Simulation summary

HSE06+D3(BJ) gives W4S3Se5 (P3m1) (+2.4% biaxial strain in the (0001) plane, other dimensions held) a theoretical smallest direct gap of 0.798 eV.
MS0 gives Sc₂SSe₂ (Immm, No. 71) (+3% equibiaxial strain in (001), other strain components zero) an energy relative to the unstrained cell of 19.09 meV/atom and a mean in-plane stress, positive in tension of 4.516 GPa.
mBEEF gives delafossite CuGaO2 (R-3m) a volume of 11.1 Å³ per atom. Experiment gives it a volume of 11.32 Å³/atom (diffraction).
WC gives B2 ScCu a theoretical band gap of 0.00 eV. Experimentally, ScCu (Pm-3m) has a band gap of 0 eV (CsCl type, a metal, no gap).
PET-OMat-S (machine-learned potential) gives Y₂NiAg (Amm2, No. 38) (lattice fixed to that of Y₂PtAg) (remark: without LO-TO splitting) a highest zone-center phonon of 169 cm⁻¹.
PBEsol predicts that SrScZn2Ga2 (P-3m1) (on the lattice of SrYZn2Ga2) has a density of states within about 0.2 eV of the Fermi level of 0.434 states/eV per atom, a Drude plasma energy (mean over directions) of 3.883 eV, a Drude plasma energy (in the basal plane) of 4.233 eV, a Drude plasma energy (along c) of 3.066 eV, a resistivity times mean free path, ρλ (mean over directions) of 18.45 10⁻¹⁶ Ω m² and a resistivity times mean free path, ρλ (in the basal plane) of 15.79 10⁻¹⁶ Ω m².
TPSS gives SnSi₇ (P4̄m2, No. 115) (under biaxial strain of +1% in the (001) plane) an energy relative to the unstrained cell of 1.943 meV/atom and a mean in-plane stress, positive in tension of 1.459 GPa.
TASK predicts that YInS2 (R-3m) has an electron effective mass of 1.18 electron masses.
r2SCAN+D3(BJ) predicts that Mo₂SSe₂Te (R3m, No. 160) (under biaxial strain of +1.2% in the (0001) plane) has a lattice constant a of 3.365 Å, a lattice constant c of 38.85 Å, a density of 6.664 g/cm³, a mean distance to the nearest neighbour of 2.531 Å, a shortest distance from S to its first shell of neighbours of 2.441 Å and a longest distance from S to its first shell of neighbours of 2.441 Å.
PET-OMAD-S+D3(BJ) (machine-learned potential) predicts that zirconium disulfide (R3̄m, No. 166) (under biaxial strain of -0.5% in the (0001) plane) has a lowest optical phonon at the zone centre (negative if imaginary) of 27.62 cm⁻¹.
PBEsol gives Y3GaSe2 (Immm) a volume of 23.6 Å³ per atom.
PBEsol predicts that ZrCo₃Si₂ (P6/mmm, No. 191) has a lattice constant a of 4.938 Å, a lattice constant c of 3.543 Å, a density of 7.196 g/cm³ and a mean distance to the nearest neighbour of 2.370 Å.
r²SCAN predicts that Sn₆SiC (P3m1, No. 156) (under biaxial strain of -0.75% in the (0001) plane) has a lowest optical phonon at the zone centre (negative if imaginary) of 28.22 cm⁻¹.
r²SCAN predicts that LiTiRhPb (F-43m) (on the lattice of LiZrRhPb) has a lowest optical phonon at the zone centre (negative if imaginary) of 135.4 cm⁻¹, a mean electronic relative permittivity of 22.95, a long-wavelength refractive index (mean over directions) of 4.790 and a birefringence (extraordinary less ordinary index) of 0.000.
PET-OMat-S (machine-learned potential) gives Ta₃W₅ (Cmmm, No. 65) (remark: without LO-TO splitting) a highest zone-center phonon of 200 cm⁻¹.
LDA predicts that hexagonal molybdenum phosphide ([11̄00] axis strained uniaxially by +0.8%) (remark: without LO-TO splitting) has a highest zone-center phonon of 421 cm⁻¹. In experiments on unstrained MoP (P-6m2), the highest zone-centre phonon is 409 cm⁻¹ (single crystal, Raman at room temperature).
HSE06 gives Sc₆Sn₂SiTe₃ (C2/m, No. 12) (at 0.5 gigapascals) a density of states within about 0.4 eV of the Fermi level of 0.165 states/eV per atom.
PBEsol predicts that Ga₄PAs₂Sb (I4̄, No. 82) has an electron effective mass of 0.03 electron masses.
PBEsol gives La₂CrCoO₆ (R3̄, No. 148) a magnetic moment of 0.30 μB per atom.
PBEsol predicts that Ba₂Ni₃S₅ (Cmmm, No. 65) has a lowest optical phonon at the zone centre (negative if imaginary) of -82.42 cm⁻¹.
HSE06 predicts that GeSi₃ (Cmcm, No. 63) (under biaxial strain of -1.5% in the (001) plane) has a theoretical smallest direct gap of 0.981 eV.
MACE-MPA-0 (machine-learned potential) predicts that Zr₄AuCu (I422, No. 97) (remark: without LO-TO splitting) has a highest zone-center phonon of 189 cm⁻¹.
r²SCAN predicts that Ba₂AuIn₃ (Cm, No. 8) (at 8 gigapascals) has a change in volume of -14.86 %.
HSE06 predicts that KGeO₆I (P312, No. 149) (remark: doubtful) has a hole mass (harmonic mean over directions) of 4.577 m_e.
PBE0 predicts that ScIn₂N₃ (P3̄m1, No. 164) (under biaxial strain of -1.5% in the (0001) plane) has a theoretical band gap of 2.98 eV.
r²SCAN predicts that Ga₅AlP₆ (Pmm2, No. 25) has a static dielectric constant of 11.1.
EAM (force field) gives W (Im-3m) (-0.5% uniaxial strain along [111]) a volume of 15.4 Å³ per atom. Experiment gives unstrained W (Im-3m) a volume of 15.85 Å³/atom (diffraction).
r²SCAN predicts that MgCuSi (P4/nmm, No. 129) has a density of states within about 0.2 eV of the Fermi level of 0.272 states/eV per atom.
HSE06 predicts that ScPtPdIn (F4̄3m, No. 216) (under biaxial strain of -1.2% in the (111) plane) has a volume of 17.2 Å³ per atom.
PBEsol predicts that SnPb3C2Ge2 (Pmm2) (+1.6% biaxial strain in the (001) plane, other dimensions held) has a lowest optical phonon at the zone centre (negative if imaginary) of 28.25 cm⁻¹.
rVV10 gives iron(II) sulfide (P4/nmm, No. 129) ([100] axis strained uniaxially by -2%) (remark: without LO-TO splitting) a highest zone-center phonon of 398 cm⁻¹.
HSE06 predicts that MgCdSSe (P4/mmm, No. 123) has a bulk modulus of 74 GPa.